Calculated properties

formula; space group; functional; ΔHf [eV per atom]; observed
Ca4C3; I-4m2; r2SCAN meta-GGA; 0.07; -
Ta2CoB2; Immm; r2SCAN meta-GGA; -0.69; -
MnTiN2; P2/c; SCAN; -1.18; -
triclinic AgCuSF6; P1; r2SCAN+rVV10; -1.63; -
hexagonal barium titanium borate (BaTi(BO3)2); P6_3/m; r2SCAN+rVV10; -3.09; -
tetragonal ZnScN; I4/mmm; r2SCAN meta-GGA; -1.17; -
SrAgScTe3; Cmcm; r2SCAN+rVV10; -1.28; -
Pd2TiIn; Fm-3m; r2SCAN meta-GGA; -0.62; -
triclinic Cu5O4F; P-1; r2SCAN meta-GGA; -0.85; -
orthorhombic ThMnAl; Imma; r2SCAN meta-GGA; -0.30; -
orthorhombic ordered Mg0.5Zn0.5Se; Pna2_1; HSE06 hybrid DFT; -1.14; -
orthorhombic FeAgAl2; Pmmn; r2SCAN meta-GGA; -0.10; -
cubic Ca4SnBi4; Fd-3m; r2SCAN meta-GGA; -0.66; -
trigonal LaAu2InO4; P-3c1; r2SCAN meta-GGA; -1.64; -
cubic Sr2Ru3O9; I23; r2SCAN meta-GGA; -1.79; -
monoclinic CuCoInO4; Cm; r2SCAN+U; -1.31; -
SrB2O3(OH)2; P21; optB86b-vdW; -2.29; -
rhombohedral Sb2Po2Se; R-3m; rev-vdW-DF2; -0.13; -
trigonal Ge3WN6; P3m1; r2SCAN meta-GGA; -0.26; -
CsCl-type rubidium fluoride; -; r2SCAN meta-GGA; -2.82; RbF (Fm-3m): formation enthalpy -549.2 kJ/mol (298 K, thermochemical table)
triclinic ZrSe4; P-1; r2SCAN+rVV10; -0.97; -
tetragonal PbIn4Te3; I4/mcm; r2SCAN+rVV10; -0.27; -
trigonal AgZn2InSe4; P3m1; r2SCAN+rVV10; -0.63; -
MnF2; P63mc; r2SCAN+U; -2.87; MnF2 (P42/mnm): formation enthalpy -795.5 kJ/mol, or -2.748 eV/atom (298 K)
PdCrSe3; P21/m; r2SCAN+rVV10; -0.52; -
monoclinic Sc3InSe4; C2/m; r2SCAN+rVV10; -1.68; -
SrInAlO4; Pnma; r2SCAN meta-GGA; -2.66; -
orthorhombic Co7Si; Fmm2; r2SCAN meta-GGA; -0.05; -
Bi2ZnZrO6; P21; r2SCAN+rVV10; -2.09; -
ScRu3Au; P2/c; r2SCAN meta-GGA; -0.33; -
orthorhombic Mn3ZrS5; Cmcm; r2SCAN+rVV10; -1.29; -
cubic Cu2Ni3S4; P-43m; r2SCAN+rVV10; -0.29; -